Simulation summary

I2SnSr3 (space group Immm) by DFT (r2SCAN) -> K0 21 GPa
SSc3 (space group Cmcm) by DFT (r2SCAN) -> K0 75 GPa
AlFe4Mg (space group F-43m) by DFT (r2SCAN) -> K0 111 GPa
hexagonal trilithium phosphide (space group P63/mmc) by DFT (r2SCAN) -> K0 41 GPa [experimental value: bulk modulus = 30 GPa (hexagonal Na3As-type, powder, 300 K, XRD pressure-volume data)]
FeRh3 (space group P-6m2) by DFT (r2SCAN) -> K0 239 GPa
ClFeO7Te3 (space group P21/c) by r2SCAN+U+rVV10 -> K0 40 GPa
RbO2 (space group Immm) by DFT (r2SCAN) -> K0 24 GPa
MoRu7 (space group P-6m2) by DFT (r2SCAN) -> K0 329 GPa
W7Zr (space group Im-3m) by DFT (r2SCAN) -> K0 281 GPa
LiN3V2 (space group Cmcm) by DFT (r2SCAN) -> K0 118 GPa
CO2Ti3 (space group Fddd) by DFT (r2SCAN) -> K0 230 GPa
Li2O4PbSi (space group I-42m) by DFT (r2SCAN) -> K0 98 GPa